MgZn2O3 [I-4m2], -1.5% biaxial strain in the (110) plane / r²SCAN / V/N: 12 Å3/atom
InKCs2BrCl3 [#6] / r²SCAN (remark: doubtful) / harmonic mean of the directional hole effective masses: 1.478 m₀
Cd4GeS5 [#139], on the lattice of Cd4SnS5 / PET-MAD-S 1.6 (machine-learned potential) / lowest zone-centre optic mode frequency (negative when imaginary): -170.1 cm-1
WGe5C6 [#21] / HSEsol / calculated energy gap: 0.0 eV
TiScP2 [#123] / HSE / elastic modulus C13: 40.39 GPa / elastic modulus C33: 305.3 GPa / elastic modulus C44: 62.76 GPa / ν_VRH: 0.230 / longitudinal wave speed cL in a polycrystal: 7.812 km s⁻¹ / S-wave velocity of the polycrystalline material: 4.627 km s⁻¹
Al2PdAg [#225] / r²SCAN / ρ(300 K): 7 micro-ohm cm
GaCo4Y [#216] / SevenNet-0 (machine-learned potential) / E_form: -0.2 eV atom⁻¹
HgMgSe2 [#123] / WC (remark: doubtful: it includes the strain energy of another functional's geometry) / formation energy referenced to the Fm-3m phases of MgSe and HgSe: 30.79 meV/atom
ScYO3 [#11], on the lattice of LaScO3 / r²SCAN+rVV10 / calculated minimum direct band gap: 3.905 eV
Pd2PtSc [#123], at 5 GPa / HSE (remark: without LO-TO splitting) / top zone-centre optical mode: 222 cm-1
Ru3Nb2Ti [#123] / HSE (remark: doubtful: it includes the strain energy of another functional's geometry) / E_form: -0.5 eV atom⁻¹
Ir3Cr [#221], +1.5% biaxial strain in the (110) plane / v2-sregTM / magnetization M: 0.3 μ_B/atom
SnCd2SiAs4 [#82] / SevenNet-l3i5 (machine-learned potential) (remark: without LO-TO splitting) / top zone-centre optical mode: 320 cm-1
HfZrTiTe5S [P1] / HSE06+D3(BJ) / mean density of states in a window of roughly ±0.4 eV centred on EF: 0.227 states/eV per atom / formation energy referenced to the P312 phases of HfZrTiS6 and HfZrTiTe6: 19.45 meV/atom
K2RbH2F [#139], -0.75% biaxial strain in the (001) plane / LDA / V/N: 20 Å3/atom
PdAlSn [F-43m] / r²SCAN / a-axis length: 6.161 Å / density: 7.160 g/cm³ / average nearest-neighbor distance: 2.668 Å
Ga3Ir3TiHf2Mg3 [#44] / HSE / calculated minimum direct band gap: 1.711 eV
Pt4GeSi [#123] / GGA-PBEsol / E_form: -0.6 eV atom⁻¹
HgTe [F-43m], -1% uniaxial strain along [110] / r²SCAN / V/N: 35 Å3/atom [lab value: unstrained HgTe (F-43m): volume 33.85 Å³/atom (diffraction)]
Zn3MgNa2K2P4 [#42], +3% uniaxial strain along [100], other dimensions held / MACE-MPA-0 (machine-learned potential) / lowest zone-centre optic mode frequency (negative when imaginary): 80.32 cm-1
GeSbSe3 [#148] / r²SCAN+rVV10 / CBM effective mass: 0.12 m₀
GaIn3P2Sb2 [#5], +2% biaxial strain in the (100) plane / r²SCAN / strain energy: 5.673 meV/atom / direction-averaged in-plane stress σip (positive for tension): 1.558 GPa
Al5P3BiSb [R3m] / GGA-PBEsol / lowest zone-centre optic mode frequency (negative when imaginary): 30.58 cm-1
AuAgCl6 [P312] / LDA / lowest zone-centre optic mode frequency (negative when imaginary): 61.35 cm-1
CuZr2Y [#99] / GGA-PBEsol / lowest zone-centre optic mode frequency (negative when imaginary): 98.87 cm-1 / ρab (phonon-limited, 300 K): 84.02 micro-ohm cm / phonon resistivity ρph parallel to c at room temperature: 140.2 micro-ohm cm / electron-phonon coupling constant λ: 1.739 / electron mean free path λ (300 K): 2.036 nm
YSc5WO12 [P1], +1% biaxial strain in the (001) plane / r²SCAN / calculated minimum direct band gap: 3.705 eV
WTaS3Se [#156] / HSE06+D3(BJ) / E_form: -1.0 eV atom⁻¹
Hg2Zn3STe4 [R3m] / r²SCAN+rVV10 / V/N: 29 Å3/atom
Hg2LiBSe4 [#82], +3% biaxial strain in the (001) plane / HSE / calculated minimum direct band gap: 1.344 eV / strain energy: 8.587 meV/atom / direction-averaged in-plane stress σip (positive for tension): 1.921 GPa
CuRuTi4 [#123] / GGA-PBEsol / mean density of states in a window of roughly ±0.2 eV centred on EF: 0.804 states/eV per atom / Hill-averaged shear modulus GH: 74.62 GPa / modulus of elasticity (Hill average): 192.6 GPa / elastic modulus C11: 284.6 GPa / elastic modulus C12: 88.71 GPa / elastic modulus C13: 113.9 GPa
Ga6InP7 [#160], +2% biaxial strain in the (0001) plane / DSH+SOC / calculated energy gap: 1.9 eV
AlGa2InSbP3 [#6] / LDA (remark: doubtful: it includes the strain energy of another functional's geometry) / E_form: -0.3 eV atom⁻¹